DFT results

crystal	space group	system	functional	atomic volume [Å^3/atom]	measured
La3AuAl3Si2	P-62m	-	LDA	21.4	-
ordered Na₁.₅Li₀.₅BF₅	C2/m, No. 12	-	r2SCAN	12.4	-
Ca₄NSbTe	Cmcm, No. 63	-	PBEsol	25.3	-
MnZn₅	Cmmm, No. 65	-	HSE06	15.1	-
Y₂HfC₃	I4/mmm, No. 139	-	revTPSS	14.8	-
Co3Al2	R-3m	-	PBEsol	12.4	-
Ti₃Fe₃Ir₃InGa₂	Imm2, No. 44	-	PBEsol	13.5	-
BaCa₂O₃	Immm, No. 71	-	r2SCAN+rVV10	16.1	-
ordered ZnSe₀.₈Te₀.₂	R3m, No. 160	-	HSE06	24.3	-
ScNb₂Mn₃	P4/mmm, No. 123	-	r2SCAN	17.2	-
Rb₂PdF₃Cl	Amm2, No. 38	-	PBEsol	22.2	-
CuRh3Al4	Im-3m	-	HSE06	13.1	-
InAl4P4Sb	R3m	-	GFN1-xTB (tight binding)	22.9	-
Sc₃Ti₃Ru₂Al₄	I4/mmm, No. 139	-	PBEsol	16.4	-
CuAgZnGeS4	I-4	-	r2SCAN+D3(BJ)	19.6	-
ordered In₀.₂Ga₀.₈P	I4̄m2, No. 119	-	vdW-DF-cx	21.2	-
Mg2ZnCdPt2O8	Imm2	+1% uniaxial strain along [010]	r2SCAN	11.6	-
CsRb2At3	P-3m1	-	rSCAN	57.6	-
NaInTe₂	I4/mcm, No. 140	-	PBEsol	30.1	volume 31.53 Å³/atom (diffraction)
LiCu2Ge	Fm-3m	-	r2SCAN+rVV10	12.3	volume 12.78 Å³/atom (diffraction)
Ca₂NiPtGa	Imm2, No. 44	at a pressure of 3 GPa	HSE06	19.7	-
SrLi₂SiTe₄	I222, No. 23	-	HSE06	30.0	-
Ga3AlBN5	R3m	-	PBEsol	10.1	-
W₂VS₅Te	Cm, No. 8	-	rVV10	20.0	-
NaLaTe₂	R3m, No. 160	-	r2SCAN	35.9	-
CsRbGeF₄Br₂	I4̄m2, No. 119	-	PBEsol	26.7	-
NiPtF₆	R3̄, No. 148	-	r2SCAN	11.9	volume 12.00 Å³/atom (diffraction)
IrRh₇	Fm3̄m, No. 225	-	r2SCAN+rVV10	13.6	-
IrAgTe₄	P2/m, No. 10	at a pressure of 1 GPa	PBEsol	25.0	-
YCo₄Ga	F4̄3m, No. 216	-	PET-OMat-S (machine-learned potential)	13.8	-
Na₂MgGeSe₄	I4̄, No. 82	at a pressure of 1 GPa	r2SCAN	26.1	-
rock-salt HgSe	-	-	PET-OMat-S (machine-learned potential)	24.5	HgSe (F-43m): volume 27.98 Å³/atom (diffraction)